DFT results

According to PET-MAD-S 1.6 (machine-learned potential), InSb3Te6 [R3m] (remark: doubtful: it includes the strain energy of another functional's geometry) has an E_form of -0.20 eV per atom.
According to MACE-MPA-0 (machine-learned potential), ZrMoN2 [P-3m1] has an E_form of -0.74 eV per atom.
Measurements on ZrO2 (monoclinic, P21/c) find a formation enthalpy of -1100 kJ/mol (298 K). At the DFT (PBE) level, zirconium(IV) oxide [C2/m] shows an E_form of -3.41 eV per atom.
In experiments on NiSi2 (Fm-3m), the formation enthalpy is -20.7 kcal/mol, or -0.299 eV/atom (CaF2 type). At the DFT-LDA level, NiSi2 [Fm-3m] shows an E_form of -0.46 eV per atom.
According to PBE+D3(BJ), SbNbH8 [Cmmm] has an E_form of 0.36 eV per atom.
According to DFT (PBE), CuCdS2 [R3m] (remark: doubtful: it includes the strain energy of another functional's geometry) has an E_form of -0.28 eV per atom.
At the r2SCAN meta-GGA level, In2Co3Te2 [R-3m] (ferromagnetically ordered) (remark: doubtful) shows an E_form of 0.03 eV per atom.
Experiment gives AlAs (F-43m) a formation enthalpy of -116.3 kJ/mol (298.15 K). According to DFT (PBEsol), zinc-blende aluminium arsenide [F-43m] has an E_form of -0.44 eV per atom.
At the vdW-DF-cx level, CsCl-type SnSb [Pm-3m] shows an E_form of 0.05 eV per atom.
According to r2SCAN meta-GGA, MgBaOS [Cmcm] has an E_form of -2.49 eV per atom.
At the DFT (PBEsol) level, InB3N4 [P-43m] shows an E_form of -0.34 eV per atom.
According to DFT (PBEsol), ordered TiSi0.5Ge0.5 [Pmmm] has an E_form of -0.57 eV per atom.
At the DFT (PBE) level, InScLu2N4 [R3m] shows an E_form of -1.35 eV per atom.
At the DFT-LDA level, Hf7Ba2O16 [R-3] (remark: doubtful: it includes the strain energy of another functional's geometry) shows an E_form of -3.87 eV per atom.
According to MACE-MPA-0 (machine-learned potential), ZnPb2Te3 [I4/mmm] has an E_form of -0.29 eV per atom.
According to LAK, RbTlF4 [P4/mbm] (remark: doubtful: it includes the strain energy of another functional's geometry) has an E_form of -2.41 eV per atom.
According to PET-MAD-S 1.6 (machine-learned potential), TlCsAs2F12 [P-1] has an E_form of -2.52 eV per atom.
According to r2SCAN meta-GGA, ordered Cd0.5Zn0.5O [P-6m2] has an E_form of -1.26 eV per atom.
According to MACE-MPA-0 (machine-learned potential), CoAgGaSb [Pmn21] has an E_form of 0.07 eV per atom.
According to PBE+D3(BJ), Ga2InAs2Sb [P3m1] (remark: doubtful: it includes the strain energy of another functional's geometry) has an E_form of -0.13 eV per atom.
According to DFT (PBE), NiFe2Zr2Si4 [Cmce] has an E_form of -0.72 eV per atom.
At the DFT (PBE) level, V3Pt [Pm-3n] shows an E_form of -0.44 eV per atom.
At the PBE+D3(BJ) level, TiSnSe4 [P-3m1] shows an E_form of -0.70 eV per atom.
At the DFT (PBE) level, Cd3S2Se [Cm] shows an E_form of -0.63 eV per atom.
As measured, IrO2 (P42/mnm) has a formation enthalpy of -241.5 kJ/mol, or -0.8343 eV/atom (298 K). At the DFT (PBE) level, rutile iridium(IV) oxide (remark: doubtful: it includes the strain energy of another functional's geometry) shows an E_form of -0.82 eV per atom.
Experimentally, MgSb2O6 (P42/mnm) has a formation enthalpy of -1733 kJ/mol (at 298 K, from the Gibbs energy and entropy). According to r2SCAN meta-GGA, magnesium antimonate [Cmmm] has an E_form of -1.95 eV per atom.
At the SevenNet-l3i5 (machine-learned potential) level, ordered In0.2Ga0.8Sb [Imm2] shows an E_form of -0.13 eV per atom.
At the MACE-MPA-0 (machine-learned potential) level, V2ZrN3 [I4/mmm] shows an E_form of -1.23 eV per atom.
At the PET-OMat-S (machine-learned potential) level, Ni2PtFe [R-3m] shows an E_form of -0.03 eV per atom.
At the rSCAN level, Ac2ZnSn [Fm-3m] (remark: doubtful: it includes the strain energy of another functional's geometry) shows an E_form of -0.48 eV per atom.
According to PBE+D3(BJ), InBNP [Cm] has an E_form of 0.28 eV per atom.
According to DFT (PBEsol), Cu2CdMgO4 [Pm] has an E_form of -1.10 eV per atom.